{"formula": "monoclinic PdIBr", "sg": "P21, no. 4", "xc": "r²SCAN", "electron band mass [m0]": 0.40}
{"formula": "cubic MgAg2In", "sg": "Fm-3m, no. 225", "xc": "r²SCAN", "Drude plasma frequency calculated with r2SCAN [eV]": 7.72, "electrical resistivity of a square nanowire 8 nm wide at 300 K (r2SCAN) [uOhm cm]": 20.4, "ρph(77 K) from Ziman's formula with r2SCAN [uOhm cm]": 1.31, "r2SCAN phonon-limited TCR at 300 K [% per K]": 0.34, "Drude relaxation time at 300 K (r2SCAN) [fs]": 13.5, "r2SCAN electrical resistivity anisotropy ratio (max/min)": 1}
{"formula": "cubic ScMgRh2", "sg": "Fm-3m, no. 225", "xc": "GGA-PBEsol", "heat of formation [eV per atom]": -0.76}
{"formula": "tetragonal calcium nickel nitride", "sg": "P4/mmm, no. 123", "xc": "r2SCAN+rVV10", "heat of formation [eV per atom]": -0.75}
{"formula": "monoclinic mercuric thiocyanate", "sg": "C2/m, no. 12", "xc": "r²SCAN", "remark": "without LO-TO splitting", "maximum zone-center phonon frequency (no LO-TO splitting) [cm⁻¹]": 2141, "measured": "highest zone-centre phonon 2112 cm⁻¹ (Raman spectroscopy)"}
{"formula": "cotunnite strontium difluoride", "xc": "r²SCAN", "remark": "without LO-TO splitting", "maximum zone-center phonon frequency (no LO-TO splitting) [cm⁻¹]": 375, "measured": "SrF2 (fluorite, Fm-3m): highest zone-centre phonon 383 cm⁻¹ (300 K)"}
{"formula": "monoclinic NaOH·H2O", "sg": "Cc, no. 9", "xc": "r²SCAN", "net magnetic moment μ [μ_B/atom]": 0.00}
{"formula": "orthorhombic RbMgSF", "sg": "Cmcm, no. 63", "xc": "r2SCAN+rVV10", "net magnetic moment μ [μ_B/atom]": 0.00}
{"formula": "rhombohedral Sc2ON", "sg": "R-3m, no. 166", "xc": "r²SCAN", "net magnetic moment μ [μ_B/atom]": 0.00}
{"formula": "tetragonal titanium diantimonide", "sg": "I4/mcm, no. 140", "xc": "phonons alone in r2SCAN, at 300 K", "electron mean free path λ at 300 K (r2SCAN) [nm]": 16.4}
{"formula": "orthorhombic ScZrP", "sg": "Pnma, no. 62", "xc": "r2SCAN, for the best-conducting or the mean polarisation", "remark": "above a zero of ε1 at 0.58 eV that is too damped to count", "lowest plasmon energy (best-conducting or mean polarization) [eV]": 17.41}
{"formula": "SrRh2Sb2", "sg": "I4/mmm", "xc": "r²SCAN", "atomic volume [Å³ per atom]": 22.9}
{"formula": "monoclinic Pt2PbBi3", "sg": "Pm, no. 6", "xc": "r²SCAN", "atomic volume [Å³ per atom]": 26.6}
{"formula": "PbHg2Br3Cl3", "sg": "R3", "xc": "r2SCAN+rVV10", "atomic volume [Å³ per atom]": 29.0}
{"formula": "monoclinic CsPbClF2", "sg": "Cm, no. 8", "xc": "r2SCAN+rVV10", "net magnetic moment μ [μ_B/atom]": 0.00}
{"formula": "Ga4P3SCl", "sg": "Pmn21", "xc": "r2SCAN+D4", "layer exfoliation energy [meV Å⁻²]": 12.2}
{"formula": "NaCu4As2", "sg": "R-3m", "xc": "r²SCAN", "atomic volume [Å³ per atom]": 16.2}
{"formula": "tetragonal Hg2Cd", "sg": "I4/mmm, no. 139", "xc": "r²SCAN", "flat-surface solar absorptance [%]": 21, "−Re(ε)/Im(ε) at a wavelength of 633 nm": 1.57, "reflectivity at 633 nm [%]": 78, "visible light transmittance of a film 10 nm thick [%]": 29, "ΔR between polarizations at 633 nm [points]": 22, "Ep,mid/Ep,max of the three principal plasma energies": 0.85}
{"formula": "InOCl", "sg": "Pmmn", "xc": "a calculation of effective masses (r2SCAN on HSE06+D3's structure, without spin-orbit coupling)", "mh* along the lightest direction [m0]": 0.75, "largest principal effective mass of holes [m0]": 14.39, "vertical energy spacing from the valence band edge to the next band below [eV]": 0.00, "smallest splitting between the lowest and next conduction bands near the conduction band minimum [eV]": 2.57, "closest approach in energy of the top valence band to the next lower band around the VBM [eV]": 0.00}
{"formula": "half-Heusler MgCuSn", "case": "compare: mixture", "xc": "LDA", "V0 (LDA) [Å³ per atom]": 18.71, "LDA formation energy [eV per atom]": -0.214, "measured": "volume 20.09 Å³/atom (diffraction)"}
{"formula": "rhombohedral SrCaO2", "sg": "R-3m, no. 166", "xc": "Pollmann-Büttner model on r2SCAN+rVV10, with the ions' screening", "phonon-screened direct-exciton binding energy Eb [eV]": 0.1522, "phonon-screened direct exciton radius [Å]": 5.0}
{"formula": "BaIrGe3", "sg": "I4mm", "xc": "r²SCAN", "atomic volume [Å³ per atom]": 21.3}
{"formula": "orthorhombic Cs2HfSe2S", "sg": "C2221, no. 20", "xc": "r2SCAN+rVV10", "mass density [g cm⁻³]": 5.01, "cohesive energy [eV per atom]": 4.47}
{"formula": "cubic Ti2RuIr", "sg": "Fm-3m, no. 225", "xc": "GGA-PBEsol", "logarithmic average phonon frequency ω_log [meV]": 13.2, "λL (clean limit) [nm]": 67, "superconducting coherence length in the clean limit [nm]": 11, "superconducting gap variation over the Fermi surface [%]": 30, "λ × mean-squared phonon energy [meV²]": 372}
{"formula": "NaTlPtSe2", "sg": "Cmc21", "xc": "HSE", "net magnetic moment μ [μ_B/atom]": 0.00}
{"formula": "hexagonal Zr2Br3Cl3", "sg": "P-62m, no. 189", "xc": "r2SCAN+rVV10", "remark": "without LO-TO splitting", "maximum zone-center phonon frequency (no LO-TO splitting) [cm⁻¹]": 317}
{"formula": "PdSeS", "sg": "P3m1", "xc": "r2SCAN+rVV10", "mass density [g cm⁻³]": 6.49, "energy above the convex hull of competing phases [meV per atom]": 51, "cohesive energy [eV per atom]": 3.69, "D(EF) [per eV per atom]": 0.35}
{"formula": "orthorhombic Li2MgI4", "sg": "Pmn21, no. 31", "xc": "r2SCAN+rVV10", "shear modulus G [GPa]": 5.6, "Young's modulus E [GPa]": 14.7}
{"formula": "monoclinic NaBiP2S6", "sg": "P21, no. 4", "xc": "at 0 K, r2SCAN", "maximum rij^S [pm/V]": 16.69, "clamped n³r along the optimal direction [pm/V]": 293.0, "max. n³r^S/ε (ε parallel to the field) [pm/V]": 8.21}
{"formula": "Mo3Si2", "sg": "P4/mbm", "xc": "r²SCAN", "spectral width of the hyperbolic region [eV]": 0.00, "chroma in the L*a*b* color space": 4, "perceptual lightness L*": 79, "colour coordinate a*": 2, "b* component in CIE L*a*b* color space": 3, "minimum plasma frequency over polarization directions [eV]": 4.53}
{"formula": "tetragonal Sc2Nb3", "sg": "I4/mmm, no. 139", "case": "wavelength: 633, thickness: 10", "xc": "PBE, from the optical spectrum", "free-carrier plasma energy [eV]": 4.80}
{"formula": "cubic Na2LiAlF6", "sg": "Fm-3m, no. 225", "xc": "HSE", "calculated band gap [eV]": 9.22}